DFT results

With DFT (PBE), we obtain for rhombohedral barium metatitanate (-1% (0001) biaxial strain) an average volume per atom of 13.3 Å^3/atom. When unstrained BaTiO3 (R3m) is measured, the volume is 12.85 Å³/atom (diffraction).
With LAK, we obtain for Ge7 Pb1 (space group Pmm2, no. 25) (remark: doubtful: it includes the strain energy of another functional's geometry) a formation energy of 0.16 eV per atom.
With DFT (PBE), we obtain for Ag1 As1 Br4 (space group P2/m, no. 10) (at 1 GPa) an average volume per atom of 28.6 Å^3/atom.
With HSE06@PBE, we obtain for Br8 Ge3 Sn1 (space group P-6m2, no. 187) (-4.5% (0001) biaxial strain) a calculated bandgap of 1.63 eV.
Calculations on 10H-zinc monosulfide (space group P63mc, no. 186) (+1.6% (0001) biaxial strain) with r2SCAN meta-GGA yield a hole effective mass mh* harmonically averaged over directions of 0.412 m_0, an E_strain of 4.815 meV per atom and a half-trace of the in-plane stress tensor (compression negative) of 2.560 GPa. Experiment gives unstrained ZnS (phase not stated) a hole mass of 0.58 m_e.
Calculations on Ag1 Ga1 S4 Zn2 (space group Pmn21, no. 31) with DFT (PBEsol) yield a formation energy of -0.67 eV per atom.
Calculations on stishovite (silicon(IV) oxide) with HSEsol yield a calculated bandgap of 7.46 eV. When it is measured, the optical gap is 8.75 eV (single crystal, 290 K, optical absorption threshold).
Calculations on rock-salt baria (space group Fm-3m, no. 225) with MACE-MPA-0+D3(BJ) (machine-learned potential) yield a longitudinal wave speed cL in a polycrystal of 4.420 km s⁻¹, a transverse acoustic velocity vT in polycrystalline form of 2.459 km s⁻¹ and an elastic-constant Debye temperature TD of 294.2 K. In the lab, it shows a longitudinal speed of sound of 4.489 km/s (rock salt, 280 K, adiabatic, Hill average of single-crystal constants, ultrasonic pulse), a transverse speed of sound of 2.473 km/s (rock salt, 280 K, adiabatic, Hill average of single-crystal constants, ultrasonic pulse) and a Debye temperature of 296.4 K (rock salt, 280 K, from elastic constants, Hill average of single-crystal constants).
Calculations on Li2 Nb1 O6 Ta1 (space group P4/m, no. 83) with DFT (PBEsol) yield a formation energy of -2.64 eV per atom.
Calculations on Al1 B3 Ga2 N6 (space group R3, no. 146) (at 6 GPa) with rev-vdW-DF2 yield a lattice parameter a of 4.879 Å, a unit cell dimension c of 17.35 Å, a D_calc of 3.939 g cm⁻³, a ⟨dNN⟩ of 1.556 Å, a d_min(Ga–first shell) of 1.778 Å and a maximum distance from Ga to its first-shell neighbors of 1.786 Å.
With DFT (PBE), we obtain for Hf1 Nb2 O9 Pb3 (space group Cmmm, no. 65) (+2% (100) biaxial strain) a density of states within about 0.4 eV of the Fermi energy of 0.309 states/eV per atom.
With PBE+D4, we obtain for Bi3 Li2 Na1 S6 (space group C2/m, no. 12) a calculated bandgap of 1.39 eV.